Calculated properties

| crystal | symmetry | case | functional | remark | result | experimental value |
|---|---|---|---|---|---|---|
| La2 Lu1 O6 Y1 | P3m1 | - | GGA-PBE | without LO-TO splitting | maximum zone-center phonon frequency (no LO-TO splitting) 550 1/cm | - |
| In | I-43d | - | rSCAN | - | DOS near EF (about ±0.2 eV) 0.482 states/eV per atom | - |
| Si2 Ta1 Ti1 | Pm | - | GGA-PBEsol | doubtful: it includes the strain energy of another functional's geometry | E_form -0.46 eV per atom | - |
| Mg3 Se1 Te2 | P3m1 | - | HSE06 | - | calculated Eg (direct) 2.734 eV | - |
| In1 N8 Sc4 Y3 | Pm | - | vdW-DF-C09 | doubtful: it includes the strain energy of another functional's geometry | E_form -2.01 eV per atom | - |
| In1 Se1 | - | nanosheet, both in-plane lattice constants changed by +3% | LDA | - | E(ε) − E(0) 10.31 meV/atom; mean normal membrane stress (tension positive) 0.980 N/m | - |
| As3 Sb1 | Pm | - | LDA | - | volume 22.9 Å³ per atom | - |
| Au7 In1 O4 | C2/m | (100) biaxial strain, ε = +2% | TPSS | doubtful | me* 0.37 m_0 | - |
| CdZnF4 | Cmmm | at 12 GPa | GGA-PBE | - | volume 12.7 Å³ per atom | - |
| h-BN | - | (0001) biaxial strain, ε = -3% | LDA | - | calculated electronic band gap 3.64 eV | unstrained BN (hexagonal, P63/mmc): band gap = 6.0 eV |
| ZrTiO4 | P-4m2 | at 8 GPa | GGA-PBE | doubtful | me* 0.99 m_0 | - |
| Cr1 Mn1 Os1 Zr1 | I-4m2 | - | PET-OMat-S (machine-learned potential) | - | Debye characteristic temperature from elastic data 302.7 K | - |
| wurtzite InP | P63mc | - | GGA-PBEsol | - | volume 25.4 Å³ per atom | InP (F-43m): volume = 25.41 Å³/atom (diffraction) |
| Co2GeSi | Pmn21 | - | GGA-PBE | - | E_form -0.35 eV per atom | - |
| ordered In0.25Ga0.25Al0.5N | P3m1 | +1% [1-100] uniaxial strain, lateral dimensions fixed | HSE06@PBE | - | calculated electronic band gap 2.38 eV | - |
| Bi2 Fe1 Lu1 O6 | R3 | - | PBE0 | - | maximum atom-resolved spin moment 4.206 μ_B | - |
| CoCuGeSi | Pm | +0.8% uniaxial strain along [010] | GGA-PBE | - | DOS near EF (about ±0.2 eV) 0.349 states/eV per atom; E(ε) − E(0) 0.234 meV/atom; uniaxial stress (tension positive) 0.451 GPa | - |
| Al3B5N8 | Pmm2 | - | PBE0@PBE | - | calculated electronic band gap 4.97 eV | - |
| C1 V1 W1 | Pmn21 | uniaxial strain ε = -0.8% along [100] | MACE-MPA-0 (machine-learned potential) | - | E(ε) − E(0) 0.816 meV/atom; uniaxial stress (tension positive) -2.672 GPa | - |
| Cr1 Nb1 Se4 | Cmmm | - | GGA-PBE | - | magnetization M 0.44 μ_B/atom | - |
| Al1 Bi1 Li1 Nb1 O6 | Pm | - | CHGNet 0.3.0 (machine-learned potential) | doubtful: it relaxed to a cell whose proportions differ from the given one's by over 8%; without LO-TO splitting | maximum zone-center phonon frequency (no LO-TO splitting) 732 1/cm | - |
| Cs2 F6 Rb1 Y1 | Fm-3m | - | LDA | doubtful | hole effective mass (harmonic mean over directions) 1.460 m_0 | - |
| O5 Ta2 | I4/mmm | - | HSE06@PBE | - | calculated Eg (direct) 3.499 eV | O5 Ta2 (Amm2): band gap = 4.0 eV (powder, diffuse reflectance) |
| C1 N2 Ti2 Zr1 | I4/mmm | (110) biaxial strain, ε = -1.5% | r²SCAN | - | DOS near EF (about ±0.2 eV) 0.365 states/eV per atom; E(ε) − E(0) 10.11 meV/atom; ⟨σ∥⟩ (tension positive) -10.17 GPa | - |
| YAlB2N4 | P3m1 | - | PBE+D3(BJ) | - | theoretical density 3.965 g/cm3; mean distance to the closest neighbouring atom 1.766 Å; lattice parameter a 2.849 Å; c 23.06 Å; average distance from the Y site to the atoms in its nearest-neighbour shell 2.145 Å | - |
| cubic CsPbCl3 | Pm-3m | - | GGA-PBEsol | - | calculated electronic band gap 1.84 eV | - |
| ordered Hf0.5Zr0.5BiI0.5Cl0.5 | - | nanosheet | GGA-PBEsol | - | WF 4.38 eV | - |
| Al6 C3 O2 | R-3m | - | GGA-PBE | - | E_form -0.69 eV per atom | - |
| Ga2 In1 P3 | I-4m2 | uniaxial strain ε = -3.6% along [100] | GW (G0W0@PBE) | - | calculated Eg (direct) 1.780 eV | - |
| Cd2Sn2SSe3 | R3m | - | LDA | - | volume 23.1 Å³ per atom | - |
| T2-V5B2Si | - | uniaxial strain ε = +1% along [110] | PET-OMAD-S (machine-learned potential) | - | volume 11.0 Å³ per atom | unstrained V5B2Si (I4/mcm): volume = 11.38 Å³/atom (diffraction) |
| Ga2 Se3 | P6122 | external pressure of 4.5 GPa | PET-OMat-S (machine-learned potential) | - | volume 23.3 Å³ per atom | Ga2 Se3 (Cc) at ambient pressure: volume = 24.56 Å³/atom (diffraction) |